First-principles data

LaCuSi [P63/mmc]
functional: r2SCAN+rVV10
atomic volume: 21.3 Å^3/atom
lab value: volume 21.41 Å³/atom (diffraction)

Mn2FeTaO6 [R3]
functional: r2SCAN+U
frequency of the lowest Γ-point optical mode: 141 cm^-1